According to r²SCAN, a two-dimensional (2D) nanosheet of NbMoReS6 has a length of lattice vector a of 3.203 angstrom, a lattice parameter b of 16.64 angstrom and a thickness between the outermost atoms of 3.170 angstrom.
At the GGA-PBE level, substitutional Mo on the Nb site (Mo_Nb) in AlNbO4 [Cmmm] (+2% biaxial strain in the (001) plane ({001} in the parent tetragonal cell), 1/4 doping) shows a length of lattice vector a of 6.561 angstrom, a lattice parameter b of 6.717 angstrom, a lattice constant c of 2.939 angstrom, a doped-site bond distance d_avg, averaged over the 6 nearest neighbours of 1.987 angstrom and a ΔV/V (per-atom volumes) of -0.952 %.
According to GGA-PBE, RhAl3 [P4/mmm] has a length of lattice vector a of 2.855 angstrom, a lattice constant c of 7.519 angstrom, a density ρ of 4.982 g/cc, a nearest-neighbor distance averaged over all atoms of 2.659 angstrom and a minimum nearest-neighbour distance of 2.594 angstrom.
According to GGA-PBE, substitutional Cd on the Al site (Cd_Al) in KAlSeTe [Fmmm] (1 out of 8) has a length of lattice vector a of 6.920 angstrom, a lattice parameter b of 11.76 angstrom, a lattice constant c of 12.19 angstrom, a doped-site bond distance d_avg, averaged over the 4 nearest neighbours of 2.784 angstrom and a ΔV/V (per-atom volumes) of 0.939 %.
According to GGA-PBEsol, substitutional Cd on the Sn site (Cd_Sn) in A15 Nb3Sn [Pm-3n] (1 out of 8) has a length of lattice vector a of 5.256 angstrom, a doped-site bond distance d_avg, averaged over the 12 nearest neighbours of 2.948 angstrom and a ΔV/V (per-atom volumes) of -0.167 %.
According to GGA-PBEsol, PbCdSe2 [R-3m] has a length of lattice vector a of 4.155 angstrom and a lattice constant c of 20.26 angstrom.
At the GGA-PBE level, substitutional N on the O site (N_O) (site 2 of 4) in CdZnW2O8 [P2] (dopant: N, 12.5%) shows a length of lattice vector a of 4.961 angstrom, a lattice parameter b of 6.045 angstrom, a lattice constant c of 5.103 angstrom, a doped-site bond distance d_avg, averaged over the 4 nearest neighbours of 2.233 angstrom and a ΔV/V (per-atom volumes) of 3.205 %.
At the rVV10 level, substitutional Bi on the Mo site (Bi_Mo) (site 1 of 3) in WMo3Se2Te6 [P3m1] (1 out of 9) shows a length of lattice vector a of 3.610 angstrom, a lattice constant c of 27.68 angstrom, a doped-site bond distance d_avg, averaged over the 6 nearest neighbours of 3.002 angstrom and a ΔV/V (per-atom volumes) of 3.280 %.
At the GGA-PBEsol level, substitutional Ti on the Nb site (Ti_Nb) (site 2 of 3) in TaNbC2 [P1] (1 out of 6) shows a length of lattice vector a of 3.136 angstrom, a lattice parameter b of 5.431 angstrom, a lattice constant c of 8.293 angstrom, a doped-site bond distance d_avg, averaged over the 6 nearest neighbours of 2.200 angstrom and a ΔV/V (per-atom volumes) of -0.764 %.
At the r²SCAN+D3(BJ) level, substitutional Br on the Se site (Br_Se) (site 1 of 2) in alpha-AuSe [C2/m] (1 out of 12) shows a length of lattice vector a of 12.45 angstrom, a lattice parameter b of 3.718 angstrom, a lattice constant c of 8.434 angstrom, a doped-site bond distance d_avg, averaged over the 3 nearest neighbours of 2.593 angstrom and a ΔV/V (per-atom volumes) of 1.417 %.
At the GGA-PBEsol level, substitutional Mo on the Ta site (Mo_Ta) (site 2 of 4) in Ta2Nb2AsP3 [Cm] (dopant: Mo, 12.5%) shows a length of lattice vector a of 11.80 angstrom, a lattice parameter b of 3.342 angstrom, a lattice constant c of 13.36 angstrom, a doped-site bond distance d_avg, averaged over the 6 nearest neighbours of 2.527 angstrom and a ΔV/V (per-atom volumes) of -0.536 %.
According to r²SCAN, Te substituting for Sb (site 3 of 6) in Ga2AlSb3 [Cm] (8.33% Te) has a length of lattice vector a of 22.61 angstrom, a lattice parameter b of 4.370 angstrom, a lattice constant c of 7.605 angstrom, a doped-site bond distance d_avg, averaged over the 4 nearest neighbours of 2.774 angstrom and a ΔV/V (per-atom volumes) of 1.557 %.
According to GGA-PBEsol, substitutional P on the As site (P_As) in SrInAl2As [P3m1] (1 out of 6) has a length of lattice vector a of 4.372 angstrom, a lattice constant c of 7.547 angstrom, a doped-site bond distance d_avg, averaged over the 4 nearest neighbours of 2.570 angstrom and a ΔV/V (per-atom volumes) of -0.792 %.
According to GGA-PBEsol, SrFeCO2 [P4/mmm] has a length of lattice vector a of 3.975 angstrom and a lattice constant c of 3.603 angstrom.
At the LDA level, substitutional Cd on the Ga site (Cd_Ga) in Ga3Nb3N8 [P-6] (1 out of 6) shows a length of lattice vector a of 8.482 angstrom, a lattice constant c of 3.278 angstrom, a doped-site bond distance d_avg, averaged over the 4 nearest neighbours of 2.148 angstrom and a ΔV/V (per-atom volumes) of 2.344 %.
According to r²SCAN, NbH [I4/mmm] has a length of lattice vector a of 3.213 angstrom and a lattice constant c of 3.898 angstrom.
At the GGA-PBEsol level, Ir substituting for Pt in half-Heusler MnPtSn [F-43m] (25% Ir) shows a length of lattice vector a of 6.110 angstrom, a doped-site bond distance d_avg, averaged over the 8 nearest neighbours of 2.621 angstrom and a ΔV/V (per-atom volumes) of -0.430 %.
According to GGA-PBE, PtCuAl3 [P3m1] has a length of lattice vector a of 4.239 angstrom, a lattice constant c of 5.075 angstrom, a density ρ of 7.142 g/cc, a nearest-neighbor distance averaged over all atoms of 2.494 angstrom and a minimum nearest-neighbour distance of 2.459 angstrom.
According to GGA-PBEsol, Ga4Al2P5As [Pmm2] has a length of lattice vector a of 3.879 angstrom, a lattice parameter b of 3.880 angstrom and a lattice constant c of 16.44 angstrom.
According to r²SCAN, SnSi7C8 [Pm] has a length of lattice vector a of 5.442 angstrom, a lattice parameter b of 3.134 angstrom and a lattice constant c of 10.30 angstrom.
According to GGA-PBE, PdPtSbI [P3m1] has a length of lattice vector a of 4.233 angstrom, a lattice constant c of 5.947 angstrom, a density ρ of 9.901 g/cc, a nearest-neighbor distance averaged over all atoms of 2.801 angstrom and a minimum nearest-neighbour distance of 2.762 angstrom.
According to GGA-PBEsol, substitutional Ge on the Si site (Ge_Si) (site 1 of 2) in PtPdSi2 [P2_1/m] (biaxially strained by -3% in the ordered crystal's own (010) plane, 1 out of 16) has a length of lattice vector a of 5.376 angstrom, a lattice parameter b of 3.701 angstrom, a lattice constant c of 5.799 angstrom, a doped-site bond distance d_avg, averaged over the 8 nearest neighbours of 2.626 angstrom and a ΔV/V (per-atom volumes) of 0.411 %.
According to r²SCAN, IrGe [Pnma] has a length of lattice vector a of 5.573 angstrom, a lattice parameter b of 3.579 angstrom, a lattice constant c of 6.288 angstrom, a density ρ of 14.03 g/cc, a nearest-neighbor distance averaged over all atoms of 2.482 angstrom and a minimum nearest-neighbour distance of 2.482 angstrom. Measurements on it find a = 5.6, b = 3.494, c = 6.287 Å (295 K, powder X-ray diffraction, on the paper's own axes).
At the GGA-PBEsol level, NiAs-type SnCu [P63/mmc] shows a length of lattice vector a of 4.120 angstrom, a lattice constant c of 4.981 angstrom, a density ρ of 8.267 g/cc, a nearest-neighbor distance averaged over all atoms of 2.588 angstrom and a minimum nearest-neighbour distance of 2.490 angstrom. Experimentally, it has a = 4.19, c = 5.086 Å (diffraction).
At the GGA-PBEsol level, Bi substituting for Sn in Si2GeSn [P-4m2] (under +2% of biaxial strain in the (001) plane, 1 in 8) shows a length of lattice vector a of 4.156 angstrom, a lattice constant c of 5.721 angstrom, a doped-site bond distance d_avg, averaged over the 4 nearest neighbours of 2.687 angstrom and a ΔV/V (per-atom volumes) of 0.374 %.
At the rev-vdW-DF2 level, W4SeTe7 [Pm] shows a length of lattice vector a of 6.070 angstrom, a lattice parameter b of 3.506 angstrom and a lattice constant c of 14.04 angstrom.
According to GGA-PBE, Al substituting for Si (site 1 of 4) in Ca3LaSi8 [P-4m2] (6.25% Al) has a length of lattice vector a of 4.326 angstrom, a lattice constant c of 13.63 angstrom, a doped-site bond distance d_avg, averaged over the 3 nearest neighbours of 2.434 angstrom and a ΔV/V (per-atom volumes) of 0.274 %.
According to GGA-PBEsol, substitutional B on the Si site (B_Si) in Ti2Pt2GeSi [R3m] (1 out of 4) has a length of lattice vector a of 4.132 angstrom, a lattice constant c of 20.34 angstrom, a doped-site bond distance d_avg, averaged over the 4 nearest neighbours of 2.487 angstrom and a ΔV/V (per-atom volumes) of -1.294 %.
According to GGA-PBEsol, SiGe [Cm] has a length of lattice vector a of 13.02 angstrom, a lattice parameter b of 3.933 angstrom, a lattice constant c of 11.11 angstrom, a density ρ of 3.899 g/cc, a nearest-neighbor distance averaged over all atoms of 2.382 angstrom and an angle between the a and c axes of the conventional cell of 115.2 °.
At the GGA-PBEsol level, Ca2OsH6 [Fm-3m] shows a length of lattice vector a of 7.147 angstrom, a density ρ of 5.029 g/cc, a nearest-neighbor distance averaged over all atoms of 1.896 angstrom and a minimum nearest-neighbour distance of 1.715 angstrom.
At the r²SCAN+D3(BJ) level, TaW2ZrS8 [Pmm2] shows a length of lattice vector a of 3.286 angstrom, a lattice parameter b of 12.25 angstrom, a lattice constant c of 5.764 angstrom, a density ρ of 6.414 g/cc, a nearest-neighbor distance averaged over all atoms of 2.433 angstrom and an average distance from S to its 3 nearest neighbors of 2.461 angstrom.
At the GGA-PBE level, substitutional Zn on the Ga site (Zn_Ga) (site 2 of 7) in Ga7AlN2P6 [R3m] (dopant: Zn, 14.3%) shows a length of lattice vector a of 3.684 angstrom, a lattice constant c of 74.22 angstrom, a mean shortest interatomic distance from the doping site of 2.008 angstrom and a ΔV/V (per-atom volumes) of -1.155 %.